Crystal, Symmetry, System, Theory, Remark, Result, experimental value
CuAlTi2O6, "R3, #146", -, DFT-PBEsol, doubtful, static permittivity 28.0, -
post-perovskite calcium iridate, -, pressure: 4 GPa, optB88-vdW, doubtful, net moment 0.07 μB/atom, "CaIrO3 (Cmcm) at ambient pressure: saturation moment per atom = 0.008 μB (polycrystal, 5 K, SQUID magnetometry)"
palladium bromide, "C2/c, #15", +3.6% shear deformation between [001] and [010], DFT (LDA), -, mean electron mass 0.53 m_e, -
corundum-type rhodium(III) oxide, -, -0.8% (0001) biaxial strain, DFT-PBE, without LO-TO splitting, top optical phonon 597 cm-1, -
PbAlS2F, "P4/mmm, #123", -, DFT-PBEsol, -, lattice constant a 4.787 Å; lattice constant c 3.752 Å; density 6.129 g/cm³; mean distance to the nearest neighbour 2.316 Å; shortest distance from Al to its first shell of neighbours 1.876 Å; longest distance from Al to its first shell of neighbours 1.876 Å, -
MgCdZn2S4, P3m1, -0.75% biaxial strain in the (0001) plane, DFT-r2SCAN, -, mean electron mass 0.21 m_e, -
ordered AlP0.5As0.5, "P-4m2, #115", +4.5% shear deformation between [100] and [001], DFT-PBE, without LO-TO splitting, top optical phonon 408 cm-1, -
CaZn3Te4, "Amm2, #38", -, DFT-PBE, -, volume 34.8 Å³/atom, -
SnGe3SeTe3, "Cm, #8", -2% (001) biaxial strain, AM05, doubtful: the gap is so narrow that the bands may be crossed or inverted, calculated smallest direct gap 0.406 eV, -
HfSiC2, "P-4m2, #115", -, DFT-PBE, -, energy of formation 0.02 eV/atom, -
Hf2P, "P-62m, #189", "biaxially strained by +3% in the (0001) plane, cell otherwise fixed", PW91, -, density of states within about 0.2 eV of the Fermi level 0.858 states/eV per atom, -
PbCaRu2O6, "I-42m, #121", -, DFT-PBE, -, net moment 0.34 μB/atom, -
MgZnIn4N4F4, "F-43m, #216", -, SevenNet-0 (machine-learned potential), -, energy of formation -0.80 eV/atom, -
KLiNb2O6, R3m, -1.6% biaxial strain in the (0001) plane, DFT-r2SCAN, -, "energy relative to the unstrained cell 3.675 meV/atom; mean in-plane stress, positive in tension -2.394 GPa", -
NaLiAs2Se4, "Cm, #8", uniaxially strained by -1% along [010], DFT-HSE06, -, calculated band gap 0.89 eV, -
FeCrO4, -, "sheet, -3% uniaxial strain in its plane, at right angles to a shortest lattice vector", DFT-PBEsol, -, transverse strain in the plane 1.691 %, -